[CHGNet 0.3.0 (machine-learned potential)] HfV3O8 (space group Pmm2): volume = 12.7 Å³ per atom
[PBE] Ta5NbN3 (space group Cm): volume = 13.5 Å³ per atom
[LDA] Cr3Nb2N5 (space group R-3m), at p = 3 GPa: volume = 8.9 Å³ per atom
[PET-MAD-S 1.6 (machine-learned potential)] Ag9InSnBi (space group P3m1), +2% biaxial strain in the (0001) plane: volume = 19.8 Å³ per atom
[PBEsol] YSc2In3N6 (space group P3m1), -1% isotropic strain within the (0001) plane: volume = 12.2 Å³ per atom
[PET-MAD-S 1.6 (machine-learned potential)] V2H (space group C222), -2.4% isotropic strain within the (100) plane: volume = 9.5 Å³ per atom
[PBEsol] V6O7F5 (space group C2): volume = 10.5 Å³ per atom
[PBEsol] NbRu3O8 (space group Cmmm): volume = 10.7 Å³ per atom
[PBEsol] GeSi5N8 (space group Pm), uniaxial [001] strain of +1.2%: volume = 10.8 Å³ per atom
[PET-OMat-S+D3(BJ) (machine-learned potential)] HgBi2TiO6 (space group P4mm), at 4 GPa: volume = 14.5 Å³ per atom
[PBE] MgGeP2 (space group I-42d): volume = 22.5 Å³ per atom
[MACE-MPA-0 (machine-learned potential)] Al2PAs (space group R3m), -0.75% isotropic strain within the (0001) plane: volume = 21.7 Å³ per atom
[PBE+D4+SOC] Hg2STe (space group P-4m2), uniaxial [001] strain of +0.5%: volume = 30.2 Å³ per atom
[PBEsol] AgAlO2 (space group R-3m): volume = 10.4 Å³ per atom [measured: AgAlO2 (P63/mmc): volume = 11.09 Å³/atom (diffraction)]
[r²SCAN] B1 PbSe: volume = 29.2 Å³ per atom [measured: volume = 28.45 Å³/atom (120 K, diffraction)]
[SevenNet-l3i5+D3(BJ) (machine-learned potential)] Cs2CdZnO3 (space group Pc), +3% isotropic strain within the (100) plane: volume = 19.8 Å³ per atom
[optB88-vdW] BiSbSe2Te (space group R3m): volume = 30.5 Å³ per atom
[rigid-ion Morse (force field)] Sc2Sn2O7 (space group Fd-3m), at p = 3 GPa: volume = 12.0 Å³ per atom
[LDA] PbSiP2 (space group R3m): volume = 25.0 Å³ per atom
[PET-MAD-S 1.6+D3(BJ) (machine-learned potential)] cubic perovskite CsSnCl3: volume = 33.9 Å³ per atom [measured: volume = 33.35 Å³/atom (diffraction)]
[PBE] MoRe3S4Te4 (space group R3m), +3% biaxial strain in the (0001) plane: volume = 23.0 Å³ per atom
[WC] LuAlO3 (space group C2/m): volume = 11.3 Å³ per atom
[r²SCAN] Ti3Mo2Cu5 (space group P3m1), at p = 15 GPa: volume = 13.0 Å³ per atom
[WC] Cd5S3Se2 (space group R-3m): volume = 21.0 Å³ per atom
[PET-MAD-S 1.6 (machine-learned potential)] In2Ga3AlSb6 (space group Pmm2), -1.2% isotropic strain within the (100) plane: volume = 30.5 Å³ per atom
[PBEsol] TaNb3C4 (space group C2/m), at p = 3 GPa: volume = 10.9 Å³ per atom
[CHGNet 0.3.0 (machine-learned potential)] BaZnO2 (space group P3_121), -0.75% isotropic strain within the (0001) plane: volume = 17.5 Å³ per atom [measured: unstrained BaZnO2 (P3121): volume = 16.84 Å³/atom (diffraction)]
[PET-OMat-S (machine-learned potential)] AuCuSn2 (space group Pnnm): volume = 21.8 Å³ per atom
[PET-MAD-S 1.6 (machine-learned potential)] GeSi5C6 (space group P3m1): volume = 10.6 Å³ per atom
[SevenNet-0 (machine-learned potential)] MgHgW2O8 (space group P2): volume = 12.7 Å³ per atom
[revPBE] ScAlO3 (space group R32), at p = 4 GPa: volume = 10.2 Å³ per atom [measured: ScAlO3 (Pnma) at ambient pressure: volume = 9.30 Å³/atom (293 K, diffraction)]
[MACE-MPA-0 (machine-learned potential)] LuCuSn (space group P6_3mc): volume = 20.8 Å³ per atom